DFT results

SrRh$_2$Sn$_2$ in I4/mmm, tetragonal, fixed SrAg$_2$Sn$_2$ cell / TM / DOS near E$_F$ (about ±0.2 eV): 0.627 states/eV per atom
Sc2Pt3Al in R-3m / MACE-MPA-0 (machine-learned potential) / ΔH$_f$: -1.11 eV/atom
HfPtHg in P21/m / PBEsol / volume per atom: 18.4 Å^3/atom
Li$_2$AuIn in F$\bar{4}$3m, cubic / LDA / volume per atom: 16.0 Å^3/atom [lab value: volume 16.90 Å³/atom (diffraction)]